Task: estimate the GGA-PBEsol result for In6As5N (space group P31m, no. 157).
Answer: atomic volume 25.6 A^3/atom

Task: estimate the GGA-PBE result for PbZnSe2 (space group P3m1, no. 156).
Answer: atomic volume 30.9 A^3/atom

Task: estimate the PET-OMAD-S (machine-learned potential) result for YLuO3 (space group P3m1) (-3% biaxial strain in the (0001) plane).
Answer: atomic volume 12.6 A^3/atom

Task: estimate the PET-OMat-S (machine-learned potential) result for RhGe (space group P6_3/mmc, no. 194).
Answer: atomic volume 16.2 A^3/atom
Measurements on RhGe (Pnma) find a volume of 15.01 Å³/atom (diffraction).

Task: estimate the DFT-LDA result for SiGe2N4 (space group P2_1/m, no. 11) (+1% biaxial strain in the (001) plane).
Answer: atomic volume 11.5 A^3/atom

Q: What does GGA-PBEsol give for CdCO (space group I2_12_12_1, no. 24) (+2% biaxial strain in the (001) plane)?
A: The atomic volume is 17.7 A^3/atom.

Q: What does GGA-PBEsol give for Hf4Al3C6 (space group P6_3/mmc, no. 194)?
A: The atomic volume is 11.8 A^3/atom.

Task: estimate the SevenNet-l3i5 (machine-learned potential) result for cubic perovskite CsPbI3.
Answer: atomic volume 52.0 A^3/atom
In the lab, CsPbI3 (Pnma) shows a volume of 44.39 Å³/atom (293 K, diffraction).